Formula, Space group, Case, measured, Functional, Result
cadmium metaphosphate, P-31m, -, -, PET-OMat-S (machine-learned potential), shear modulus (Hill average) 78.29 GPa; Young's modulus (Hill average) 201.5 GPa; elastic constant C11 402.2 GPa; elastic constant C12 133.0 GPa; elastic constant C13 67.45 GPa; elastic constant C33 193.0 GPa
antifluorite rubidium selenide, Fm-3m, -, -, GGA-PBEsol, shear modulus (Hill average) 7.03 GPa; Young's modulus (Hill average) 18.30 GPa; elastic constant C11 26.74 GPa; elastic constant C12 9.78 GPa; elastic constant C44 6.20 GPa
strontium nitride chloride, R-3m, -, -, GGA-PBEsol, shear modulus (Hill average) 32.10 GPa; Young's modulus (Hill average) 80.22 GPa; elastic constant C11 102.6 GPa; elastic constant C12 31.68 GPa; elastic constant C13 29.87 GPa
Zr3TiNi4Sn4, P-43m, -, -, PET-OMAD-S (machine-learned potential), shear modulus (Hill average) 69.55 GPa; Young's modulus (Hill average) 176.3 GPa; highest zone-centre vibration of the computed cell 244.9 cm⁻¹; energy of mixing from TiNiSn and ZrNiSn in the F-43m structure 10.87 meV/atom; Poisson's ratio (Hill average) 0.268; longitudinal speed of sound in a polycrystal 5.292 km/s
rock-salt lead telluride, -, at 1 gigapascals, "PbTe (Fm-3m) at ambient pressure: shear modulus 23.1 GPa, Young's modulus 58 GPa, C11 108 GPa (303.2 K, measured by Houston et al.); PbTe (rock salt, Fm-3m) at ambient pressure: C12 7.68 GPa (single crystal), C44 13.43 GPa (300 K)", GGA-PBEsol, shear modulus (Hill average) 28.62 GPa; Young's modulus (Hill average) 71.98 GPa; elastic constant C11 139.0 GPa; elastic constant C12 4.79 GPa; elastic constant C44 14.80 GPa
InAlN2, R-3m, -, -, GGA-PBEsol, shear modulus (Hill average) 136.1 GPa; Young's modulus (Hill average) 337.0 GPa; elastic constant C11 412.6 GPa; elastic constant C12 131.1 GPa; elastic constant C13 93.22 GPa
Ba3ZnCd2, P-3m1, -, -, PET-OMAD-S (machine-learned potential), shear modulus (Hill average) 13.51 GPa; Young's modulus (Hill average) 33.90 GPa; highest zone-centre vibration of the computed cell 94.27 cm⁻¹; energy of mixing from BaCd and BaZn in the Pm-3m structure 5.053 meV/atom; Poisson's ratio (Hill average) 0.255; longitudinal speed of sound in a polycrystal 2.704 km/s
B3 aluminum arsenide, -, -1.5% (001) biaxial strain, "unstrained AlAs (F-43m): shear modulus 44 GPa, Young's modulus 116 GPa; unstrained AlAs (zincblende, F-43m): Poisson's ratio 0.3", GGA-PBEsol, "shear modulus (Hill average) 39.71 GPa; Young's modulus (Hill average) 101.6 GPa; energy relative to the unstrained cell 3.600 meV/atom; mean in-plane stress, positive in tension -1.704 GPa; Poisson's ratio (Hill average) 0.279"
rhombohedral YOF, R-3m, -, -, PET-OMAD-S (machine-learned potential), shear modulus (Hill average) 61.79 GPa; Young's modulus (Hill average) 161.2 GPa; elastic constant C11 226.5 GPa; elastic constant C12 95.49 GPa; elastic constant C13 99.42 GPa; elastic constant C33 194.6 GPa
Ga2AlN3, I-4m2, +0.5% biaxial strain in the (001) plane, -, GGA-PBEsol, shear modulus (Hill average) 109.0 GPa; Young's modulus (Hill average) 274.6 GPa; elastic constant C11 370.1 GPa; elastic constant C12 54.00 GPa; elastic constant C13 150.5 GPa
ordered Sn0.125Si0.875, P-4m2, -, -, PET-OMAD-S (machine-learned potential), shear modulus (Hill average) 39.81 GPa; Young's modulus (Hill average) 102.2 GPa; elastic constant C11 140.9 GPa; elastic constant C12 38.15 GPa; elastic constant C13 58.96 GPa; elastic constant C33 116.6 GPa
ordered Si0.5Ge0.5, P-6m2, -, -, GGA-PBEsol, shear modulus (Hill average) 56.27 GPa; Young's modulus (Hill average) 137.2 GPa; elastic constant C11 167.3 GPa; elastic constant C12 45.73 GPa; elastic constant C13 29.61 GPa